Computed values

When 2H-SiC ((11-20) in-plane biaxial strain of -0.8%) is calculated with PBE0, the theoretical minimum direct band gap is 5.747 eV. When unstrained SiC (cubic, F-43m) is measured, the smallest direct gap is 6.0 eV (300 K).
When cubic HfNiGe (F-43m) (under biaxial strain of -3.6% in the (001) plane, other dimensions fixed) is calculated with DFT-PBEsol, the theoretical minimum direct band gap is 1.045 eV.
When tetragonal ScAlN2 (P-4m2) (under biaxial strain of +1.5% in the (100) plane, other dimensions fixed) is calculated with GLLB-SC, the theoretical minimum direct band gap is 5.258 eV.
When rhombohedral AlBP2 (R3m) (+0.8% axial strain in the [0001] direction) is calculated with DFT-PBE, the theoretical minimum direct band gap is 1.512 eV.
We ran DFT (r2SCAN) on 2H delafossite CuAlO2 and found that its theoretical minimum direct band gap is 2.869 eV.
We ran DFT-PBEsol on argutite (GeO2) ((001) in-plane biaxial strain of +1.5%) and found that its theoretical minimum direct band gap is 1.455 eV. Experiment gives unstrained GeO2 (rutile, P42/mnm) a band gap of 4.68 eV (10 K, optical absorption).
We ran DFT-PBEsol on zinc-blende BeSe (F-43m) (at 3 GPa) and found that its theoretical minimum direct band gap is 4.508 eV. In the lab, BeSe (zincblende, F-43m) at ambient pressure shows a smallest direct gap of 5.5 eV (direct gap at zone centre).
We ran r²SCANh on CdTe and found that its theoretical minimum direct band gap is 1.742 eV. Experiment gives CdTe (F-43m) a band gap of 1.5 eV (zinc blende).
When tetragonal K2PtBr4 (P4/mmm) ((001) in-plane biaxial strain of -2%) is calculated with LAK, the theoretical minimum direct band gap is 1.714 eV.
We ran DFT-PBEsol on thiogallate-type CdAl2S4 and found that its theoretical minimum direct band gap is 2.881 eV. As measured, it has a band gap of 3.94 eV (single crystal, 85 K, transmittance and reflectance).
We ran PBE0@PBE on MgO ((110) in-plane biaxial strain of -1%) and found that its theoretical minimum direct band gap is 7.309 eV. As measured, unstrained MgO (Fm-3m) has a band gap of 7.6 eV.
When GaAs is calculated with HSE06@PBE, the theoretical minimum direct band gap is 1.128 eV. In the lab, it shows a band gap of 1.42 eV (300 K, bulk).
We ran RPBE on B1 MgS and found that its theoretical minimum direct band gap is 3.924 eV.
We ran DFT-PBE on tetragonal Sc2InN3 (I4/mmm) (-2.4% axial strain in the [001] direction) and found that its theoretical minimum direct band gap is 0.561 eV.
When trigonal GeSi3 (P3m1) (-1.5% axial strain in the [0001] direction) is calculated with GW (G₀W₀@PBE), the theoretical minimum direct band gap is 1.079 eV.
When InAl2P2As (I-4m2) (on the lattice of GaAl2P2As) is calculated with HSE06@PBE, the theoretical minimum direct band gap is 2.419 eV.
We ran HSE06@PBE on antifluorite Li2Se (+2% axial strain in the [111] direction) and found that its theoretical minimum direct band gap is 4.297 eV.
We ran HSEsol on pyrite-type RuS2 (Pa-3) and found that its theoretical minimum direct band gap is 1.909 eV. When it is measured, the smallest direct gap is 1.85 eV.
When AlN (at p = 20 GPa) is calculated with WC, the theoretical minimum direct band gap is 4.921 eV. In the lab, AlN (wurtzite, P63mc) at ambient pressure shows a band gap of 6.2 eV (298 K).
We ran hybrid DFT (HSE06) on LiAlSi (F-43m) and found that its theoretical minimum direct band gap is 2.342 eV.
When CdPbS2 (P-4m2) (on the lattice of CdHgS2) is calculated with PBE0, the theoretical minimum direct band gap is 2.336 eV.
When rhombohedral Al4C3 (at p = 12 GPa) is calculated with AM05, the theoretical minimum direct band gap is 1.870 eV.
When tetragonal GaAlSb2 (P-4m2) (at p = 6 GPa) is calculated with GW (G₀W₀@PBEsol), the theoretical minimum direct band gap is 1.314 eV.
When O3-NaScO2 (at p = 2 GPa) is calculated with GW (G₀W₀@PBEsol), the theoretical minimum direct band gap is 7.200 eV.